- chalcopyrite AgGaS2 (I-42d), (110) surface, d_slab = 8.2 Å: PBE0@PBE calculated minimum direct energy gap 3.461 eV; vs observed: bulk AgGaS2 (I-42d): band gap 2.64 eV (optical absorption edge)
- Ga2SeTe (P3m1), nanosheet, 1L: r2SCAN meta-GGA calculated minimum direct energy gap 1.690 eV; vs observed: GaTe0.5Se0.5 (alloy, monoclinic, C2/m): band gap 1.8 eV (nanostructure, photoluminescence)
- F2Sn (P41212), (001) surface, d_slab = 8.5 Å: HSE06@PBE calculated minimum direct energy gap 5.399 eV
- Ga5As4Sb (R3m), (11-20) surface, 6.2 Å film: DFT (PBE) calculated minimum direct energy gap 0.489 eV
- LaCuO2, (11-20) film, about 8 Å thick, with Y for the outermost La: HSEsol calculated minimum direct energy gap 3.782 eV
- Zn2GeO4 (I-42d), (110) surface, 7.6 Å film: HSE06@PBE calculated minimum direct energy gap 4.062 eV; vs observed: bulk Zn2GeO4 (R-3): band gap 4.9 eV (300 K)
- Ge2Si3 (C2/m), (001) surface, hydrogen-terminated film, 10.6 Å thick: DFT (PBEsol) calculated minimum direct energy gap 1.186 eV
- BiSbTe3 (R3m): PBE+D3(BJ) (remark: doubtful: the gap is so narrow that the bands may be crossed or inverted) calculated minimum direct energy gap 0.069 eV
- ClGaTe (Pnnm), nanosheet, 1L: HSE06@PBE calculated minimum direct energy gap 3.377 eV
- wurtzite ZnTe (P63mc): PBE0@PBE calculated minimum direct energy gap 2.965 eV; vs observed: ZnTe (P63mc): band gap 2.3 eV (nanostructure, micro-photoluminescence of single nanowires at room temperature)
- monoclinic O2Zr (P21/c), (010) surface, d_slab = 5.2 Å: DFT-LDA (remark: doubtful: the cell's symmetry or starting geometry may have kept it from a lower structure) calculated minimum direct energy gap 2.222 eV; vs observed: bulk O2Zr (monoclinic, P21/c): smallest direct gap 5.3 eV (electron energy loss spectroscopy)
- Al6As5P (P31m): AM05 calculated minimum direct energy gap 1.703 eV